Computed values

[r2SCAN+rVV10] CaAl2Te4 in C2/c: crystallographic density Dx = 4.24 g/cm^3, atomisation energy per atom = 3.70 eV/atom
[vdW-DF3-opt2] LiI·H2O in Pmm2: E_f = -1.14 eV/atom; vs experimental value: LiH2IO (Pm-3m): formation enthalpy = -590.5 kJ/mol (powder, 298.15 K, National Bureau of Standards evaluation of thermochemical measurements)
[r²SCAN] TaNb2O3 in P4_2/mmc: root-mean-square band velocity at EF = 5.99 10⁵ m/s
[r2SCAN+rVV10] SiSeS in I4122: calculated minimum direct band gap = 2.24 eV
[HSE06] NaSmSe2 in R-3m (remark: 4f levels left out): calculated band-gap energy = 2.52 eV
[r²SCAN] ZnPd(CN)4 in I-4m2: ε(0) = 3.6
[r²SCAN] Rh2Ga9 in Pc: magnetization M = 0.00 μB per atom
[r2SCAN+U] Li2TlFeF6 in R-3: crystallographic density Dx = 4.78 g/cm^3, formation energy with respect to competing phases = 55 meV atom⁻¹
[vdW-DF3-opt2] LiWN2 in P6_3/mmc: magnetization M = 0.00 μB per atom
[r²SCAN] KHCl2 in I4/mcm: magnetization M = 0.00 μB per atom
[r²SCAN] Ba2Cu2ThS5 in C2/m: E_f = -1.81 eV/atom
[PBEsol with the coupling to phonons] LiCuBe2 in Fm-3m: electronic heat capacity coefficient γel = 3.63 mJ/(mol K²)
[r2SCAN, with a core hole] La3Ni2B2N3 in I4/mmm: site-averaged nickel 2p3/2 XPS binding energy calculated with a core hole = 852.99 eV, range of Ni 2p3/2 core-level binding energies across sites = 0.00 eV
[r²SCAN] Sr3GeN in Pm-3m: maximum local magnetic moment = 0.31 μB, magnetization = 0.04 T, abs(P(EF)) = 50 %, lowest energy among non-FM spin configurations, referenced to FM = 8 meV per magnetic atom
[r2SCAN with independent particles and r2SCAN's gap, where absorption reaches 1 per μm] BaGaSnH in P3m1: threshold energy hν for an absorption coefficient of 1 per micron = 0.62 eV
[r2SCAN, of the electrons alone] sulvanite (Cu3VS4): optical index n = 2.613, refractive index anisotropy (Δn) = 0.000
[r2SCAN+rVV10] Na3Hg in P6_3/mmc: crystallographic density Dx = 3.80 g/cm^3, formation energy with respect to competing phases = 16 meV atom⁻¹, atomisation energy per atom = 1.15 eV/atom, density of states at the Fermi energy = 0.41 per eV per atom; vs experimental value: density = 3.56 g/cm³ (α, Na3As type, 307 K, X-ray density from lattice parameters)
[PBE] Ti3IrN in I4/mcm: average volume per atom = 13.7 Å^3/atom
[r²SCAN] pyrite-type RuS2: optical dielectric constant = 14.48, lowest optical phonon frequency ω_opt(Γ) = 176 cm-1, highest phonon frequency at Γ with the non-analytical term correction = 430 cm-1, Pekar factor 1/ε∞ − 1/ε_0 = 0.0121
[r2SCAN+rVV10] stibnite Sb2S3 in Pnma: E_f = -0.32 eV/atom; vs experimental value: formation enthalpy = -35.7 kcal/mol, or -0.31 eV/atom (291 K)
[r²SCAN] Na2AuBi in Cmcm, temperature: 600, doping: 19: calculated band gap (+) or band overlap (−) with spin–orbit coupling = 0.29 eV
[r²SCAN] Sr2GaNbO6 in I4/m: optical dielectric constant calculated with r2SCAN = 4.39
[time-dependent LDA] Mo2GaC MAX phase in P6_3/mmc: position of the main maximum of −Im(1/ε) in TD-DFT = 22.9 eV
[r2SCAN+rVV10] LaGaN2 in I-42d: maximum electromechanical coupling coefficient k_t² = 4.1 %, maximum longitudinal piezoelectric coefficient d33 = 16.5 pC/N, piezoelectric coefficient e33 along the direction of its maximum = 1.44 C m⁻², largest g33 over all crystal orientations = 57.0 mV m/N, hydrostatic piezoelectric charge coefficient = 0.0 pC/N, largest shear piezoelectric strain constant = 58.6 pC/N